First-principles data

According to DFT (r2SCAN), Pd7Be in #155 (wavelength: 633, thickness: 10) has a b* value of 2, a chroma C* of 2, a solar absorption efficiency of a flat surface of 33 %, a T_vis (daylight, 10 nm thick film) of 20 %, a width of the energy window where the principal components of Re ε differ in sign of 0.00 eV and a reflectance difference between polarizations at 633 nm of 1 points. At the PET-OMAD level, TcSb in P63/mmc shows an isochore slope dP/dT at 300 K computed with a machine-learned force field of 2.55 MPa/K. At the DFT (r2SCAN) level, zeta-Nb2O5 shows a net magnetic moment μ of 0.00 μ_B/atom. According to DFT (PBE), Pd2TeI2 in P-6m2 has a density ρ of 6.28 g/cm3, a decomposition energy (negative if stable) of 9 meV per atom, an E_coh of 2.77 eV per atom and a DOS at the Fermi level of 0.24 per eV per atom. According to r2SCAN+rVV10, NaLiZnBr4 in #33 has a lowest optical phonon frequency at Γ of 22 1/cm, a maximum phonon frequency ω_max at Γ (with NAC) of 368 1/cm and an average frequency ω_avg of the polar lattice vibrations of 140 1/cm. According to r2SCAN+rVV10, NaCl-type AgI has a net magnetic moment μ of 0.00 μ_B/atom. At the hybrid DFT (HSE06) level, La4AuO4I3 in #38 shows a calculated band gap of 3.21 eV. According to DFT (r2SCAN), CaAuCd in #62 has a solar absorption efficiency of a flat surface of 33 %, a plasmonic figure of merit −ε′/ε″ at 555 nm of 0.32, an optical reflectance for 555 nm light of 56 %, a T_vis (daylight, 10 nm thick film) of 27 % and a reflectance difference between polarizations at 555 nm of 16 points. At the r2SCAN, of the electrons alone, at long wavelengths level, KHClF in Ima2 shows a RI of 1.463 and a birefringence Δn of 0.060. At the DFT (r2SCAN) level, CdGa2I2Br6 in #147 shows a density ρ of 3.39 g/cm3, a decomposition energy (negative if stable) of 35 meV per atom and an E_coh of 2.42 eV per atom. At the hybrid DFT (HSE06) level, TaF5 in #12 shows a calculated Eg (direct) of 8.02 eV, a calculated Eg^SOC of 7.97 eV, a density ρ of 4.12 g/cm3 and a decomposition energy (negative if stable) of -790 meV per atom. As measured, TaF5 (monoclinic, C2/m) has a density of 5 g/cm³ (298 K). At the r2SCAN+rVV10 level, Li2Mg2PN in R-3m shows a net magnetic moment μ of 0.00 μ_B/atom. At the DFT (r2SCAN) level, cubic perovskite KMgF3 shows a density ρ of 3.17 g/cm3, a decomposition energy (negative if stable) of -24 meV per atom and an E_coh of 4.62 eV per atom. Experimentally, it has a density of 3.15 g/cm³ (perovskite). At the DFT (r2SCAN) level, rhombohedral PbZrO3 in R3m shows a volume of 14.7 Å³ per atom. When PbZrO3 (Pbam) is measured, the volume is 14.25 Å³/atom (300 K, diffraction). At the r2SCAN+rVV10 with independent particles and HSE06's gap, where absorption reaches 1 per μm level, Sn3S2Br2 in C2/m (remark: by direct transitions alone, 0.46 eV above the indirect gap) shows a photon energy at which the absorption coefficient reaches 1 μm⁻¹ of 1.82 eV. At the r2SCAN+U level, Mn2FeMoO6 in #1 shows a ΔEf of -1.89 eV per atom.